BLYP run on LiHfPd2 intermetallic [Fm-3m, No. 225], on the lattice of MgHfPd2 finished: c44 = 21.46 GPa, Poisson's ratio (Hill) = 0.389, speed of sound (longitudinal, polycrystalline) = 3.513 km/s, transverse wave speed c_T in a polycrystalline solid = 1.498 km/s, Debye characteristic temperature from elastic data = 192.2 K
PET-OMat-S (machine-learned potential) run on La2PdNiSb2 (lanthanum palladium nickel antimonide) [P-6m2, No. 187] finished: c44 = 34.76 GPa, Poisson's ratio (Hill) = 0.333, speed of sound (longitudinal, polycrystalline) = 3.895 km/s, transverse wave speed c_T in a polycrystalline solid = 1.947 km/s, Debye characteristic temperature from elastic data = 223.1 K
PET-MAD-S 1.6 (machine-learned potential) run on rutile WO2 [P4_2/mnm, No. 136] finished: c44 = 156.6 GPa, Poisson's ratio (Hill) = 0.267
LDA run on Li2WS4 (lithium tungsten sulfide) [I-42m, No. 121] (remark: doubtful: it relaxed to a cell whose proportions differ from the given one's by over 8%) finished: c44 = 11.29 GPa, Poisson's ratio (Hill) = 0.299
SevenNet-l3i5 (machine-learned potential) run on Nd2MnIr4As3 (neodymium manganese iridium arsenide) [P-4m2, No. 115] (remark: doubtful: it relaxed to a cell whose proportions differ from the given one's by over 8%) finished: c44 = 40.19 GPa, Poisson's ratio (Hill) = 0.370, speed of sound (longitudinal, polycrystalline) = 3.938 km/s, transverse wave speed c_T in a polycrystalline solid = 1.791 km/s, Debye characteristic temperature from elastic data = 227.2 K
SevenNet-0 (machine-learned potential) run on Sc3VIr4 intermetallic [R-3m, No. 166] finished: c44 = 25.39 GPa, Poisson's ratio (Hill) = 0.429, speed of sound (longitudinal, polycrystalline) = 4.145 km/s, transverse wave speed c_T in a polycrystalline solid = 1.463 km/s, Debye characteristic temperature from elastic data = 196.2 K
SevenNet-0 (machine-learned potential) run on Ba6AlBiSb (barium aluminum bismuth antimonide) [P-6, No. 174] (remark: doubtful: it relaxed to a cell whose proportions differ from the given one's by over 8%) finished: c44 = 9.48 GPa, Poisson's ratio (Hill) = 0.339, speed of sound (longitudinal, polycrystalline) = 2.530 km/s, transverse wave speed c_T in a polycrystalline solid = 1.248 km/s, Debye characteristic temperature from elastic data = 118.3 K
SevenNet-l3i5 (machine-learned potential) run on Nb5Cu intermetallic [P4/mmm, No. 123] finished: c44 = 27.03 GPa, Poisson's ratio (Hill) = 0.413, speed of sound (longitudinal, polycrystalline) = 5.029 km/s, transverse wave speed c_T in a polycrystalline solid = 1.934 km/s, Debye characteristic temperature from elastic data = 252.2 K
r2SCAN run on rhombohedral perovskite LaAlO3 (remark: doubtful: the cell is unstable against strain in DFT) finished: c44 = 110.2 GPa, Poisson's ratio (Hill) = 0.315, speed of sound (longitudinal, polycrystalline) = 6.962 km/s, transverse wave speed c_T in a polycrystalline solid = 3.620 km/s, Debye characteristic temperature from elastic data = 544.3 K; vs measured: C44 121 GPa (Brillouin scattering and ultrasound)
MACE-MPA-0 (machine-learned potential) run on FeNiAs (iron nickel arsenide) [P-62m, No. 189] (remark: not the ground state) finished: c44 = 36.61 GPa, Poisson's ratio (Hill) = 0.352, speed of sound (longitudinal, polycrystalline) = 4.805 km/s, transverse wave speed c_T in a polycrystalline solid = 2.297 km/s, Debye characteristic temperature from elastic data = 328.1 K
PET-OMAD-S (machine-learned potential) run on ZnGa4As4S [R3m, No. 160] finished: c44 = 31.71 GPa, Poisson's ratio (Hill) = 0.263, speed of sound (longitudinal, polycrystalline) = 4.728 km/s, transverse wave speed c_T in a polycrystalline solid = 2.681 km/s, Debye characteristic temperature from elastic data = 316.3 K
PBEsol run on Nb2AuAl3 intermetallic [R-3m, No. 166], on the lattice of Nb2NiAl3 finished: c44 = 143.6 GPa, Poisson's ratio (Hill) = 0.246, speed of sound (longitudinal, polycrystalline) = 6.892 km/s, transverse wave speed c_T in a polycrystalline solid = 3.998 km/s, Debye characteristic temperature from elastic data = 540.0 K
MACE-MPA-0+D3(BJ) (machine-learned potential) run on ordered Al0.5In0.5SiO3 [P312, No. 149] (remark: doubtful: the cell is unstable against strain in DFT) finished: c44 = 1.13 GPa, Poisson's ratio (Hill) = 0.307
PET-OMat-S (machine-learned potential) run on Ru3NiGa2 [P-3m1] finished: c44 = 80.99 GPa, Poisson's ratio (Hill) = 0.303, speed of sound (longitudinal, polycrystalline) = 5.654 km/s, transverse wave speed c_T in a polycrystalline solid = 3.005 km/s, Debye characteristic temperature from elastic data = 420.9 K
PET-OMat-S (machine-learned potential) run on Ni4ZnGaN2 (nickel zinc gallium nitride) [P-6m2, No. 187] finished: c44 = 66.07 GPa, Poisson's ratio (Hill) = 0.351, speed of sound (longitudinal, polycrystalline) = 5.317 km/s, transverse wave speed c_T in a polycrystalline solid = 2.549 km/s, Debye characteristic temperature from elastic data = 386.7 K
GFN1-xTB (tight binding) run on In2GaAlP4 [P3m1] finished: c44 = 23.97 GPa, Poisson's ratio (Hill) = 0.313, H_V (empirical estimate) = 4.526 GPa, speed of sound (longitudinal, polycrystalline) = 5.311 km/s, transverse wave speed c_T in a polycrystalline solid = 2.770 km/s, Debye characteristic temperature from elastic data = 320.2 K
HSE06 run on CdPtSn intermetallic [F-43m, No. 216] finished: c44 = 28.11 GPa, Poisson's ratio (Hill) = 0.383, speed of sound (longitudinal, polycrystalline) = 3.602 km/s, transverse wave speed c_T in a polycrystalline solid = 1.569 km/s, Debye characteristic temperature from elastic data = 189.3 K
r2SCAN run on MgTlO6I [P312, No. 149] finished: c44 = 41.82 GPa, Poisson's ratio (Hill) = 0.317, speed of sound (longitudinal, polycrystalline) = 5.463 km/s, transverse wave speed c_T in a polycrystalline solid = 2.829 km/s, Debye characteristic temperature from elastic data = 410.6 K
PET-OMAD-S (machine-learned potential) run on SrPdGe3 (strontium palladium germanide) [I4mm, No. 107] finished: c44 = 32.73 GPa, Poisson's ratio (Hill) = 0.341, speed of sound (longitudinal, polycrystalline) = 4.049 km/s, transverse wave speed c_T in a polycrystalline solid = 1.987 km/s, Debye characteristic temperature from elastic data = 244.0 K; vs measured: Debye temperature 268 K (polycrystal, calorimetric, low-temperature heat capacity)
HSE06 run on NbIr3 intermetallic [Pm-3m, No. 221] finished: c44 = 286.7 GPa, Poisson's ratio (Hill) = 0.223, speed of sound (longitudinal, polycrystalline) = 5.978 km/s, transverse wave speed c_T in a polycrystalline solid = 3.571 km/s, Debye characteristic temperature from elastic data = 481.4 K
PET-OMAD-S (machine-learned potential) run on IrPt intermetallic [I4_1/amd, No. 141] finished: c44 = 157.3 GPa, Poisson's ratio (Hill) = 0.288, speed of sound (longitudinal, polycrystalline) = 4.707 km/s, transverse wave speed c_T in a polycrystalline solid = 2.570 km/s, Debye characteristic temperature from elastic data = 349.9 K
PET-OMat-S (machine-learned potential) run on NbCo3Si5 (niobium cobalt silicide) [I-4m2, No. 119] finished: c44 = 44.60 GPa, Poisson's ratio (Hill) = 0.347, speed of sound (longitudinal, polycrystalline) = 6.662 km/s, transverse wave speed c_T in a polycrystalline solid = 3.228 km/s, Debye characteristic temperature from elastic data = 451.2 K
SevenNet-l3i5 (machine-learned potential) run on Cu2InGaO4 [R-3m] finished: c44 = 26.45 GPa, Poisson's ratio (Hill) = 0.362, speed of sound (longitudinal, polycrystalline) = 5.689 km/s, transverse wave speed c_T in a polycrystalline solid = 2.647 km/s, Debye characteristic temperature from elastic data = 379.8 K
SevenNet-0+D3(BJ) (machine-learned potential) run on CdSnO3 (cadmium tin oxide) [R-3c, No. 167] finished: c44 = 63.15 GPa, Poisson's ratio (Hill) = 0.324, speed of sound (longitudinal, polycrystalline) = 5.872 km/s, transverse wave speed c_T in a polycrystalline solid = 2.994 km/s, Debye characteristic temperature from elastic data = 429.0 K; vs measured: CdSnO3 (perovskite structure, Pnma): longitudinal speed of sound 6.33 km/s (polycrystal), transverse speed of sound 3.38 km/s (polycrystal)
PET-OMat-S+D3(BJ) (machine-learned potential) run on joséite-B (Bi4Te2S) finished: c44 = 32.70 GPa, Poisson's ratio (Hill) = 0.344
PBEsol run on MoO2 (molybdenum oxide) [Pa-3, No. 205] finished: c44 = 118.2 GPa, maximum atom-resolved spin moment = 1.656 Bohr magnetons, Poisson's ratio (Hill) = 0.315, speed of sound (longitudinal, polycrystalline) = 7.753 km/s, transverse wave speed c_T in a polycrystalline solid = 4.032 km/s, Debye characteristic temperature from elastic data = 618.9 K
MACE-MPA-0 (machine-learned potential) run on ScTi5Fe4Cu2 [I4/mmm] finished: c44 = 58.25 GPa, Poisson's ratio (Hill) = 0.319, speed of sound (longitudinal, polycrystalline) = 5.809 km/s, transverse wave speed c_T in a polycrystalline solid = 2.993 km/s, Debye characteristic temperature from elastic data = 416.5 K
vdW-DF3-opt1 run on Sc2RuCu [Fm-3m] finished: c44 = 59.95 GPa, Poisson's ratio (Hill) = 0.332, speed of sound (longitudinal, polycrystalline) = 5.462 km/s, transverse wave speed c_T in a polycrystalline solid = 2.742 km/s, Debye characteristic temperature from elastic data = 362.3 K
PET-OMAD-S (machine-learned potential) run on Ti4AlC2S [P-6m2] finished: c44 = 122.7 GPa, Poisson's ratio (Hill) = 0.200, speed of sound (longitudinal, polycrystalline) = 8.182 km/s, transverse wave speed c_T in a polycrystalline solid = 5.008 km/s, Debye characteristic temperature from elastic data = 702.5 K
PET-OMat-S (machine-learned potential) run on ordered Sc1.5Ga0.5N [P6_3/mmc, No. 194] finished: c44 = 73.50 GPa, Poisson's ratio (Hill) = 0.217, speed of sound (longitudinal, polycrystalline) = 7.228 km/s, transverse wave speed c_T in a polycrystalline solid = 4.344 km/s, Debye characteristic temperature from elastic data = 586.6 K
r2SCAN run on WPt5 intermetallic [P4/mmm, No. 123] finished: c44 = 79.22 GPa, Poisson's ratio (Hill) = 0.363, speed of sound (longitudinal, polycrystalline) = 4.307 km/s, transverse wave speed c_T in a polycrystalline solid = 1.996 km/s, Debye characteristic temperature from elastic data = 269.2 K
PET-OMat-S (machine-learned potential) run on Fe2OsB3 (iron osmium boride) [R32, No. 155] finished: c44 = 187.3 GPa, Poisson's ratio (Hill) = 0.273, speed of sound (longitudinal, polycrystalline) = 7.031 km/s, transverse wave speed c_T in a polycrystalline solid = 3.928 km/s, Debye characteristic temperature from elastic data = 625.8 K